When MnSiN₂ (space group Cm, no. 8) is calculated with DFT (PBE) (remark: doubtful: it includes the strain energy of another functional's geometry), the formation energy is -0.50 eV/atom.
When CsRbSnFI5 (space group Imm2) is calculated with PET-MAD-S 1.6 (machine-learned potential), the formation energy is -1.46 eV/atom.
We ran SevenNet-0 (machine-learned potential) on TaScO₄ (space group Cmmm, no. 65) and found that its formation energy is -3.20 eV/atom.
We ran DFT (LDA) on cubic PdSe₂ (initial structure: pyrite) and found that its formation energy is -0.31 eV/atom.
When In3Al2NP4 (space group R3m) is calculated with DFT (r2SCAN) (remark: doubtful: it includes the strain energy of another functional's geometry), the formation energy is -0.43 eV/atom.
When PtHfSi₄ (space group Amm2, no. 38) is calculated with DFT (r2SCAN) (remark: doubtful: it includes the strain energy of another functional's geometry), the formation energy is -0.14 eV/atom.
We ran DFT (PBE) on Cu₇InO₄ (space group C2/m, no. 12) and found that its formation energy is -0.41 eV/atom.
We ran PBE+D3(BJ) on ZnGeN₂ (space group P-6m2, no. 187) and found that its formation energy is 0.68 eV/atom.
We ran PET-OMat-S (machine-learned potential) on PtFe (space group Pm-3m, no. 221) (remark: not the ground state) and found that its formation energy is -0.06 eV/atom. In the lab, PtFe (P4/mmm) shows a formation enthalpy of -46 kJ/mol (high-temperature direct synthesis calorimetry).
When Bi₂CuAg₅ (space group Pmm2, no. 25) is calculated with PW91, the formation energy is 0.10 eV/atom.
When Ni₂PdCoGe₄ (space group Pm, no. 6) is calculated with DFT (PBEsol), the formation energy is -0.38 eV/atom.
When AlInP2 (space group P3m1) is calculated with DFT (PBEsol), the formation energy is -0.17 eV/atom.
We ran PBE+D3(BJ) on β-quartz SiO₂ (remark: doubtful: it includes the strain energy of another functional's geometry) and found that its formation energy is -2.69 eV/atom. Measurements on SiO2 (crII) find a formation enthalpy of -910.7 kJ/mol (298.15 K).
We ran PET-OMat-S (machine-learned potential) on In₂PCl (space group R-3m, no. 166) and found that its formation energy is -0.38 eV/atom.
We ran DFT (PBEsol) on a 2D sheet of Ge₂P₂Te and found that its formation energy is 0.15 eV/atom.
When La₂Na₂O₃Se (space group Imm2, no. 44) is calculated with MACE-MPA-0 (machine-learned potential), the formation energy is -2.45 eV/atom.